formula; symmetry; system; method; remark; result; expt.
LuLa₄Sc₃Si₄; C2/m; -0.5% uniaxial strain along [001]; WC; -; mean density of states in a window of roughly ±0.4 eV centred on EF 1.093 states/eV per atom; -
In₂Ge₂O₅; P3̄m1; -; LDA; -; volume per atom 13.0 Å3/atom; -
KNaSi₇; P3m1; -; PBE; -; computed VBM–CBM gap 0.00 eV; -
GeZrO₄; Cmmm; -; GW (G0W0 from PBE); -; computed direct band gap 2.986 eV; -
rhombohedral elemental antimony; -; -1% biaxial strain in the (0001) plane; r2SCAN; -; "strain energy per atom 1.885 meV/atom; average in-plane stress (σxx + σyy)/2 (tensile > 0) -0.990 GPa"; -
Sn3Si2C3; Pm; -; PET-MAD-S 1.6 (machine-learned potential); -; B0 114 GPa; -
SnSe (stannous selenide); Fm3̄m; on the lattice of PbSe; PW91; -; "G_Hill 24.55 GPa; Young's modulus (Voigt–Reuss–Hill average) 59.91 GPa; elastic modulus C11 90.54 GPa; elastic modulus C12 8.23 GPa; elastic modulus C44 17.14 GPa; Voigt-Reuss-Hill Poisson ratio ν_VRH 0.220"; "unstrained SnSe (Pnma): Poisson's ratio = 0.37 (ultrasonic pulse echo); unstrained SnSe (α, Pnma): shear modulus = 16 GPa, Young's modulus = 39 GPa"
Ti₃VC₂N₂; R3m; -; PBEsol; -; mean density of states in a window of roughly ±0.2 eV centred on EF 0.402 states/eV per atom; -
Ni2InBi; Pmn21; +4.5% biaxial strain in the (010) plane; PBE; -; volume per atom 18.3 Å3/atom; -
GaSb (gallium(III) antimonide); P4/mmm; -; rVV10; -; "mean density of states in a window of roughly ±0.2 eV centred on EF 0.543 states/eV per atom; avg. Fermi velocity vF 9.588 10⁵ m/s"; -
ordered MoS₀.₅Se₁.₅; P6̄m2; -; HSE06@PBE; -; computed VBM–CBM gap 0.83 eV; -
Li₂TaNbO₆; R3; -1% biaxial strain in the (0001) plane; SevenNet-l3i5 (machine-learned potential); -; volume per atom 10.9 Å3/atom; -
CSi2; P3m1; -; PBE; -; volume per atom 12.6 Å3/atom; -
pyrochlore cadmium pyrotantalate; -; -; PBE; -; volume per atom 13.2 Å3/atom; volume = 12.71 Å³/atom (diffraction)
HfZrO4; P-4m2; +2% uniaxial strain along [100], other dimensions held; vdW-DF2; -; computed direct band gap 4.191 eV; -
Al2NP; P3m1; +1% biaxial strain in the (0001) plane; r2SCAN; -; volume per atom 15.2 Å3/atom; -
Hf₂N (dihafnium nitride); P4₂/mnm; -; SevenNet-l3i5 (machine-learned potential); -; lowest Γ-point phonon frequency excluding acoustic modes (imaginary reported as negative) 34.90 cm-1; -
LiAuSb; F4̄3m; -; PBE; -; "density of states at the Fermi energy 0.435 states/eV per atom; avg. Fermi velocity vF 7.886 10⁵ m/s"; -
Zr₄NbN₅; R3̄m; -; PET-OMAD-S (machine-learned potential); -; formation energy from the elements -1.81 eV per atom; -
Pt5HgP; P4/mmm; -; PET-OMAD-S (machine-learned potential); -; formation energy from the elements -0.25 eV per atom; -
trigonal caesium antimony bromide; -; +2% uniaxial strain along [1-100]; WC; -; lowest Γ-point phonon frequency excluding acoustic modes (imaginary reported as negative) 14.20 cm-1; -
ZrWN2; P-3m1; -; SCAN; -; mean density of states in a window of roughly ±0.2 eV centred on EF 0.264 states/eV per atom; -
Fe₂Pt₃Co₃; P4mm; +0.8% biaxial strain in the (001) plane; PBEsol; -; εzz (z normal to the (001) plane) -0.995 %; -
PbSnH₄; P4/nmm; -; rVV10; without LO-TO splitting; ω_max(Γ) 1347 cm-1; -